1. 3R-WS2 (space group R3m), sheet, 5 layers: DFT-PBE (remark: doubtful) E_vac − E_VBM 4.83 eV [observed: WS2 (R3m): ionisation energy = 5.74 eV (film, 1 layer)]
2. Hg2SSe (space group P3m1), (11-20) surface, 8.5 Å film: SCAN E_vac − E_VBM 5.73 eV
3. monoclinic arsenic selenide (space group C2/m), 2D slab, 2-layer stack: PBE+D3(BJ) E_vac − E_VBM 5.13 eV
4. (112̄0)-oriented rhombohedral ordered In₀.₅Al₀.₅Sb surface (space group R3m), slab thickness = 6.8 Å: DFT-PBE E_vac − E_VBM 4.77 eV